Calculated properties

compound, space group, theory, remark, formation energy [eV/atom], lab value
NiZnS₄, P2₁/c, PET-OMat-S (machine-learned potential), -, -0.3, -
NiAs-type PtSn, -, PBE, doubtful: it includes the strain energy of another functional's geometry, -0.6, "formation enthalpy = -117 kJ/mol (give or take 0.022, at 298 K, by direct calorimetry)"